DFT results

crystal; space group; system; functional; remark; result; experiment
Hf3ZrSe4Te4; -; sheet; PBE; -; calculated band gap 0.00 eV; -
wurtzite InSb; -; -; PBEsol+D3(BJ); -; lowest optical phonon at the zone centre (negative if imaginary) 26.77 cm⁻¹; -
RbCaInP2 (rubidium calcium indium phosphide); P-4m2, no. 115; -; PBE; doubtful; hole mass (harmonic mean over directions) 4.041 m_e; -
ordered InP0.5As0.5; P-4m2, no. 115; +4.5% strain along the [001] axis, no transverse cell relaxation; GFN1-xTB (tight binding); -; lowest optical phonon at the zone centre (negative if imaginary) 47.30 cm⁻¹; -
In3Na5O4 (indium sodium oxide); Cmmm, no. 65; -; PBE; doubtful; volume 17.8 Å³ per atom; -
NiHg4; Im-3m; -; r2SCAN; -; "lattice constant a 6.098 Å; density 12.61 g/cm³; mean distance to the nearest neighbour 2.641 Å; shortest distance from Ni to its first shell of neighbours 2.641 Å; longest distance from Ni to its first shell of neighbours 2.641 Å"; a = 6.01 Å (cI10)
Sn3Se4S2; -; 2D form, in-plane uniaxial ε = -1%, ⊥ shortest lattice translation; PBEsol; -; ionization energy 6.13 eV; -
CdSiAsCl; P3m1, no. 156; P = 6 GPa; rev-vdW-DF2; -; volume 22.6 Å³ per atom; -
W2MoGeSi5; I4mm, no. 107; -; PET-MAD-S 1.6 (machine-learned potential); -; "elastic constant C44 180.5 GPa; Poisson's ratio (Hill average) 0.162; longitudinal speed of sound in a polycrystal 6.739 km/s; transverse speed of sound in a polycrystal 4.279 km/s; elastic Debye temperature 587.0 K"; -
Ni2MnGa; Fm-3m; -; PBE; -; formation energy -0.29 eV per atom; formation enthalpy = -119.2 kJ/mol (298 K, direct reaction calorimetry)
Co3RuSi8 (cobalt ruthenium silicide); Cmmm, no. 65; P = 4 GPa; PBE; -; density of states within about 0.4 eV of the Fermi level 0.399 states/eV per atom; -
In2GaAl3N3As3; Cm, no. 8; -; r2SCAN; -; volume 18.0 Å³ per atom; -
Zn2GeHfO6; R3, no. 146; +1.6% equibiaxial strain in (0001); AM05; -; "energy relative to the unstrained cell 6.119 meV/atom; mean in-plane stress, positive in tension 6.024 GPa"; -
cubic SrTiO3; Pm-3m, no. 221; P = 1.5 GPa; PBEsol; -; electron effective mass 0.53 electron masses; SrTiO3 (Pm-3m): electron mass = 1.8 mₑ (roughly, a density-of-states mass, at light doping, below 9 K, from the electronic specific heat, on Nb-doped single crystals)
NaSr2SiI; P4mm, no. 99; -1% strain applied along the [001] axis; HSE06; -; calculated band gap 0.29 eV; -
Ta2O5; Cm; +1.5% shear strain between [010] and [001]; r2SCAN; -; "mean distance to the nearest neighbour 1.938 Å; shortest distance from Ta to its first shell of neighbours 1.861 Å; longest distance from Ta to its first shell of neighbours 2.337 Å"; -
Cs4P2S5; Cm; -; LDA; doubtful: it includes the strain energy of another functional's geometry; formation energy -0.97 eV per atom; -
10H-ZnS; -; -; PBE; -; "lattice constant a 3.848 Å; lattice constant c 31.45 Å; density 4.011 g/cm³; mean distance to the nearest neighbour 2.357 Å"; "a = 3.824, c = 31.2 Å (wurtzite 10H); ZnS (wurtzite, P63mc): density = 4.0859 g/cm³ (298 K, X-ray diffraction)"
CO2; P6222; at 9 GPa; HSE06; -; calculated band gap 8.79 eV; -
MgCdCuO3 (magnesium cadmium copper oxide); Cmcm, no. 63; -; PET-OMat-S (machine-learned potential); without LO-TO splitting; highest zone-center phonon 591 cm⁻¹; -
CdSnZnO3 (cadmium tin zinc oxide); P4mm, no. 99; -; LDA; -; density of states within about 0.4 eV of the Fermi level 0.183 states/eV per atom; -
ZrGeO4; P21/c; -; MACE-MPA-0 (machine-learned potential); -; formation energy -2.56 eV per atom; -
AgNiPdSn; P3m1; -; r2SCAN; -; mean Fermi velocity 4.027 10⁵ m/s; -
CsCl-type FeTi; -; -; PBEsol; -; bulk modulus 210 GPa; -
AuAlO2 (gold aluminum oxide); P3m1, no. 156; -; PBEsol; -; "density 8.311 g/cm³; mean distance to the nearest neighbour 1.887 Å; lattice constant a 2.979 Å"; -
AlCu intermetallic; Pm-3m, no. 221; P4/mmm starting geometry; PBEsol; -; volume 12.9 Å³ per atom; AlCu (C2/m): volume = 14.03 Å³/atom (diffraction)
Al5GaN6 (aluminum gallium nitride); P31m, no. 157; -; PET-OMat-S (machine-learned potential); -; volume 10.8 Å³ per atom; -
2H-SiC; P6_3mc, no. 186; -; Tersoff (force field); without LO-TO splitting; highest zone-center phonon 990 cm⁻¹; SiC (3-layer polytype, F-43m): highest zone-centre phonon = 795 cm⁻¹ (Raman)
Ba4Zn2AsPBi2; Cm, no. 8; -1.5% equibiaxial strain in (001); PBE+D3(BJ); doubtful; hole mass (harmonic mean over directions) 0.233 m_e; -
fluorite TiO2; Fm-3m; at 6 GPa; PBEsol; -; calculated band gap 1.09 eV; TiO2 (phase not stated) at ambient pressure: band gap = 3.2 eV (pure)
Al3B3N4Sb2; Amm2; -; PET-OMat-S (machine-learned potential); doubtful: it includes the strain energy of another functional's geometry; formation energy -0.07 eV per atom; -
Cs3KAg2Sb2; Pm; -; PBE; doubtful; hole mass (harmonic mean over directions) 1.848 m_e; -